DFT results

DFT (PBEsol) run on orthorhombic Cr₅Te in Cmmm, no. 65, pressurized to 8 GPa finished: lowest optical phonon at the zone centre (negative if imaginary) = 89.82 cm⁻¹
PET-OMat-S (machine-learned potential) run on orthorhombic CdCuSb₂ in Amm2, no. 38 finished: lowest optical phonon at the zone centre (negative if imaginary) = 62.40 cm⁻¹
r2SCAN meta-GGA run on trigonal VNb₃C₂N₂ in P3m1, no. 156 finished: resistivity from phonons at 300 K (in the basal plane) = 31.40 μΩ cm, resistivity from phonons at 300 K (along c) = 78.40 μΩ cm, electron-phonon coupling constant λ = 0.599, electrons' mean free path at 300 K = 3.163 nm
BEEF-vdW run on AgNi5 in Pmmm finished: net magnetic moment = 0.49 μB/atom
DFT (PBEsol) run on TaGe in Fdd2 finished: volume = 17.5 Å³/atom
PBEsol on HSE06 bands + SOC run on wurtzite CdSe, +1% equibiaxial strain in (101̄0) finished: electron mobility at 300 K (mean over directions) = 719.5 cm²/(V s), electron mobility at 300 K (in the strained plane, on average) = 721.3 cm²/(V s), electron mobility at 300 K (normal to the strained plane) = 716.0 cm²/(V s), hole mobility at 300 K (mean over directions) = 44.30 cm²/(V s), hole mobility at 300 K (in the strained plane, on average) = 32.75 cm²/(V s), hole mobility at 300 K (normal to the strained plane) = 67.38 cm²/(V s); vs observed: unstrained CdSe (P63mc): electron mobility = 650 cm²/(V s) (298 K), hole mobility = 50 cm²/(V s) (300 K)
DFT (PBEsol) run on orthorhombic CsVTe₃ in C222₁, no. 20, cell parameters taken from CsVSe₃ finished: lowest optical phonon at the zone centre (negative if imaginary) = 38.36 cm⁻¹
WC run on MgHg2TeSSe in P21 finished: hole mass (harmonic mean over directions) = 0.159 m_e
DFT-LDA run on NaAgCaPbCl6 in R3 finished: mean electron effective mass = 1.40 m_e
DFT (PBEsol) run on rhombohedral InGa₃AsBi₃ in R3m, no. 160, cell parameters taken from InGa₃AsSb₃ finished: lowest optical phonon at the zone centre (negative if imaginary) = 11.65 cm⁻¹
DFT (PBEsol) run on beta-PbO₂ finished: lowest optical phonon at the zone centre (negative if imaginary) = -25.42 cm⁻¹
r2SCAN+D3(BJ)-ATM run on rhombohedral MgSc₂SiO₆ in R3, no. 146 (remark: doubtful: it includes the strain energy of another functional's geometry) finished: formation energy = -3.39 eV/atom
DFT-LDA run on tetragonal KAgC₂ in P4/mmm, no. 123, -2.25% biaxial strain in (110), no Poisson relaxation (remark: without LO-TO splitting) finished: highest zone-center phonon frequency = 2088 cm-1; vs observed: unstrained KAgC2 (P4/mmm): highest zone-centre phonon = 1963 cm⁻¹ (Raman)
vdW-DF2 run on orthorhombic TiNb₂Mo₃ in Cmm2, no. 35, +1.2% equibiaxial strain in (100) finished: density of states within about 0.2 eV of the Fermi level = 1.152 states/eV per atom, energy relative to the unstrained cell = 4.175 meV/atom, mean in-plane stress, positive in tension = 3.249 GPa
HSE06 hybrid DFT run on NiB in P63/mmc finished: density of states within about 0.2 eV of the Fermi level = 0.300 states/eV per atom, mean Fermi velocity = 6.814 10⁵ m/s
GFN1-xTB (tight binding) run on orthorhombic In₃P₂As in Pmm2, no. 25 finished: volume = 27.0 Å³/atom
PET-OMAD-S (machine-learned potential) run on zincblende BeTe finished: shear modulus (Hill average) = 38.49 GPa, Young's modulus (Hill average) = 94.63 GPa, elastic constant C11 = 94.38 GPa, elastic constant C12 = 40.22 GPa, elastic constant C44 = 48.72 GPa, Poisson's ratio (Hill average) = 0.229; vs observed: BeTe (F-43m): C11 = 89 GPa (film, Raman frequencies of folded acoustic phonons)
DFT (PBEsol) run on monoclinic Rb₂AcLaSe₄ in P2/m, no. 10 finished: bulk modulus = 33 GPa
r2SCAN+SOC run on rhombohedral Rb₄MgP₂ in R3̄m, no. 166 finished: mean electron effective mass = 0.25 m_e
r2SCAN meta-GGA run on trigonal In₆N₅P in P31m, no. 157 finished: density = 6.440 g/cm³, mean distance to the nearest neighbour = 2.192 Å, lattice constant a = 6.314 Å, lattice constant c = 5.899 Å, mean distance from the In site to its first shell of neighbours = 2.180 Å
TASK run on InGa3As3N in Pm finished: theoretical band gap = 0.00 eV
r2SCAN+rVV10 run on W4Se5Te3 in P3m1 finished: lowest optical phonon at the zone centre (negative if imaginary) = 14.43 cm⁻¹
r2SCAN meta-GGA run on orthorhombic Al₆P₅As in C222, no. 21, uniaxially strained by +1.6% along [010] finished: theoretical band gap = 1.77 eV
r2SCAN meta-GGA run on cubic La₇Al in Fm3̄m, no. 225 finished: formation energy = -0.06 eV/atom
HISS run on tetragonal Cs₂GeCl₅Br in I4mm, no. 107 finished: bulk modulus = 10 GPa
DFT (PBEsol) run on hexagonal La₂Cu₂GeAl in P6̄m2, no. 187 finished: elastic constant C33 = 75.05 GPa, elastic constant C44 = 30.84 GPa, Drude plasma energy (mean over directions) = 3.183 eV, Drude plasma energy (in the basal plane) = 3.646 eV, Drude plasma energy (along c) = 1.949 eV, resistivity times mean free path, ρλ (mean over directions) = 16.81 10⁻¹⁶ Ω m²
DFT (PBEsol) run on tetragonal Hf₄PbGeAs₆ in I4̄2m, no. 121 finished: volume = 19.3 Å³/atom
r2SCAN+SOC run on cubic PdIn in P2₁3, no. 198 finished: density of states within about 0.2 eV of the Fermi level = 0.275 states/eV per atom
BEEF-vdW run on tetragonal CaCd₃Zn in I4mm, no. 107 finished: formation energy = -0.19 eV/atom
r2SCAN meta-GGA run on tetragonal ZrPdAg in P4/nmm, no. 129 finished: density of states within about 0.2 eV of the Fermi level = 0.585 states/eV per atom, Drude plasma energy (mean over directions) = 3.769 eV, Drude plasma energy (in the basal plane) = 4.000 eV, Drude plasma energy (along c) = 3.259 eV, resistivity times mean free path, ρλ (mean over directions) = 17.13 10⁻¹⁶ Ω m², resistivity times mean free path, ρλ (in the basal plane) = 15.01 10⁻¹⁶ Ω m²
DFT (PBEsol) run on SnGe in P63mc finished: density of states within about 0.2 eV of the Fermi level = 0.040 states/eV per atom
HSE06 hybrid DFT run on orthorhombic NbRuMo₄ in Cmm2, no. 35 finished: theoretical band gap = 0.00 eV